First-principles data

According to MACE-MPA-0 (machine-learned potential), wurtzite MgO (P63mc) (sheared by +1.5% between the [11-20] and [1-100] axes) has an energy relative to the unstrained cell of 0.437 meV/atom and a shear stress of 0.771 GPa. At the PET-OMat-S (machine-learned potential) level, monoclinic ordered PtNiGe0.5Si1.5 (Pm) ((010)-plane biaxial strain: -2%) shows an energy relative to the unstrained cell of 6.320 meV/atom and a mean in-plane stress, positive in tension of -3.600 GPa. At the PBE+D3(BJ) level, CaBiS2F (P4/nmm) (on the lattice of SrBiS2F) (remark: doubtful) shows a mean electronic relative permittivity of 12.02 and a long-wavelength refractive index (mean over directions) of 3.467. At the PBEsol+SOC level, a sheet of HfNbSe4 (+0.5% uniaxial strain in its plane, at right angles to a shortest lattice vector) (remark: doubtful) shows a density of states within about 0.2 eV of the Fermi level of 0.430 states/eV per atom. At the PBE level, tetragonal ordered In0.8Ga0.2As0.4P0.6 (I-4m2) shows a formation energy of -0.3 eV/atom. At the PBE+D3(BJ) level, monoclinic ordered W0.5Mo0.5S0.5Se1.5 (Cm) ((100)-plane biaxial strain: -0.8%) shows a longest distance from Mo to its first shell of neighbours of 2.532 Å and a strain normal to the (100) plane of 0.317 %. At the PBE0@PBE level, trigonal SnAlKO4 (P31c) shows a computed band gap of 5.2 eV. According to SCAN, cubic PdNi3 (Fm-3m) has a density of states within about 0.2 eV of the Fermi level of 0.961 states/eV per atom, a mean Fermi velocity of 3.728 10⁵ m/s, a spin polarisation near the Fermi level of -73.36 % and a largest spin moment on one atom of 0.809 μB. At the PBEsol level, monoclinic Pd5Co2Fe (Pm) shows a lattice constant a of 5.437 Å, a lattice constant b of 2.680 Å, a lattice constant c of 7.313 Å, a density of 11.00 g/cm³, a mean distance to the nearest neighbour of 2.562 Å and a β of the conventional cell of 90.14 °. According to PBE+D3(BJ), hexagonal ordered W0.5Mo0.5S2 (P-6m2) (sheared by +1.8% between the [1-100] and [0001] axes) has a hole mass (harmonic mean over directions) of 0.674 m_e, an energy relative to the unstrained cell of 0.374 meV/atom and a shear stress of 0.385 GPa. According to LDA, zinc blende InN (external pressure of 4.5 GPa) has a computed band gap of 0.0 eV. When InN (zincblende, F-43m) at ambient pressure is measured, the band gap is 0.61 eV (direct). At the HSE06@PBE level, gamma-P3N5 (Imm2) (-3.6% biaxial strain in the (001) plane) shows a computed smallest direct gap of 4.555 eV. At the HSE06@PBE level, tetragonal TaO2F (P4/mmm) (-1.2% axial strain in the [001] direction) shows a computed band gap of 3.4 eV. Measurements on unstrained TaO2F (Pm-3m) find an optical gap of 4.1 eV (powder, diffuse reflectance). At the PET-OMat-S (machine-learned potential) level, hexagonal Na6CSe (P-6m2) shows an elastic constant C11 of 1.89 GPa, an elastic constant C12 of 46.45 GPa, an elastic constant C13 of 8.36 GPa, an elastic constant C33 of 42.02 GPa and an elastic constant C44 of 5.38 GPa. At the PET-OMat-S+D3(BJ) (machine-learned potential) level, rhombohedral InSb3Se3Te3 (R3m) shows a volume of 29 Å³/atom. At the HSE06 level, tetragonal CuKRbBr4 (I-4m2) shows a computed band gap of 1.8 eV. According to PBEsol, monoclinic AlAuO3 (C2/c) has a mean electron effective mass of 1.00 m_e. According to r²SCAN, SnTiO2 (R-3m) (remark: doubtful) has a density of states within about 0.2 eV of the Fermi level of 0.521 states/eV per atom. According to PBE, monoclinic HfO2 (P21/c) (at 5 GPa) has a computed band gap of 4.0 eV. In experiments on HfO2 (monoclinic, P21/c) at ambient pressure, the band gap is 5.7 eV. At the PBE+D3(BJ) level, trigonal HfSn2S6 (P-3m1) shows a formation energy of -0.9 eV/atom. At the AM05 level, InGa3PAs3 (Pm) (-1.5% uniaxial strain along [010]) shows a volume of 24 Å³/atom. At the LDA+SOC level, hexagonal Co2Si (P63/mmc) (external pressure of 10 GPa) shows a density of states within about 0.2 eV of the Fermi level of 0.895 states/eV per atom. At the PBE+U level, Ni3Sb4O6F6 (I-43m) shows a net magnetic moment of 0.1 μB/atom. At the PBEsol level, rhombohedral B5P3As2 (R3m) ((0001)-plane biaxial strain: +2%) shows a mean electron effective mass of 0.34 m_e. At the HSE06@PBE level, rhombohedral LuKS2 (R-3m) ((10-10)-plane biaxial strain: -3%) shows a computed band gap of 3.2 eV. Experimentally, LuKS2 (R-3m) has an optical gap of 4.03 eV (at room temperature, by photoluminescence excitation, on Eu-doped single-crystalline platelets). According to PBEsol, tetragonal Fe2Si3 (P-4c2) (-0.75% axial strain in the [100] direction) has a computed band gap of 0.2 eV. At the PBEsol level, Zn7SSe6 (Imm2) (+1.2% uniaxial strain along [100]) shows a computed band gap of 1.3 eV. At the r²SCAN level, T-La2CuO4 (I4/mmm) shows a density of states within about 0.4 eV of the Fermi level of 0.147 states/eV per atom. At the PBEsol level, hexagonal Fe4MnV (P-6m2) (remark: doubtful) shows a lattice constant a of 4.598 Å, a lattice constant c of 7.460 Å, a density of 8.008 g/cm³ and a mean distance to the nearest neighbour of 2.382 Å. At the PBE level, cubic ZnTe shows a hole mass (harmonic mean over directions) of 0.194 m_e. In experiments on it, the hole mass is 0.65 m_e (zincblende). According to PBE, cubic RhGe (Pm-3m) has a density of states within about 0.2 eV of the Fermi level of 1.188 states/eV per atom. According to MACE-MPA-0 (machine-learned potential), moissanite-6H (SiC) (initial structure: P63mc, variant 1) has an energy relative to the P3m1 structure of -0.63 meV/atom.